Experimentally, NaBrO3 (P213) has a = 6.72 Å (G0_1 (NaClO3 type), diffraction). MS2 predicts that NaBrO3 (P213, No. 198) has a cell length a of 6.691 angstrom.
Measurements on V3Si (Pm-3n) find a bulk modulus of 176 GPa (300 K). rev-vdW-DF2 gives A15 V<sub>3</sub>Si (Pm-3n) a compression modulus of 202 GPa.
r2SCAN+D3 gives AlB2-type HoB<sub>2</sub> a ΔH<sub>f</sub> of -0.71 eV per atom.
In the lab, NdFeO3 (Pnma) shows a volume of 11.82 Å³/atom (293 K, diffraction). r²SCAN predicts that NdFeO3 (Pnma) has a V/N of 11.8 A^3/atom.
Experimentally, FeSi2 (Cmce) has a volume of 12.54 Å³/atom (diffraction). HSEsol gives FeSi<sub>2</sub> (iron silicide) (Cmce) a V/N of 11.8 A^3/atom.
HSEsol predicts that ZrSiS (P4/nmm) has a ΔH<sub>f</sub> of -1.43 eV per atom.
Experimentally, Nb2MgO6 (Pbcn) has an optical gap of 4.2 eV (single crystal, 15 K, optical absorption edge). PBE+D3 gives columbite-type Nb<sub>2</sub>MgO<sub>6</sub> a theoretical VBM–CBM gap of 3.67 eV.
In the lab, Si3N4 (Fd-3m) shows a longitudinal speed of sound of 12.55 km/s (cubic spinel (gamma), ceramic, Brillouin scattering) and a transverse speed of sound of 7.84 km/s (cubic spinel (gamma), ceramic, Brillouin scattering). In the lab, Si3N4 (amorphous) shows a Debye temperature of 985 K. DFT-LDA gives γ-Si<sub>3</sub>N<sub>4</sub> a longitudinal wave velocity v<sub>l</sub> of 12.8 km/s, a shear wave velocity of 8.04 km/s and a Debye characteristic temperature of 1299 K.
Experiment gives GaTlSe2 (C2/c) a band gap of 1.95 eV (monoclinic, indirect). evGW0 gives monoclinic GaTlSe<sub>2</sub> (C2/c) (geometry: r2SCAN-rVV10) a theoretical VBM–CBM gap of 2.39 eV.
B3LYP gives rocksalt EuS (Fm-3m) a theoretical direct gap E<sub>g</sub>^dir of 1.49 eV.
In the lab, GaVMn2 (Fm-3m) shows a saturation moment per atom of 0.415 μB (L2_1). vdW-DF-cx predicts that Heusler GaVMn<sub>2</sub> (Fm-3m) has a magnetic moment per atom of 0.49 Bohr magnetons per atom.
In experiments on Ag2SO4 (Fddd), a = 5.82 Å (oF56, on the paper's own axes). GGA-PBE predicts that orthorhombic Ag<sub>2</sub>SO<sub>4</sub> has a cell length a of 5.688 angstrom, a b-axis lattice constant of 11.834 angstrom and a lattice constant c of 12.268 angstrom.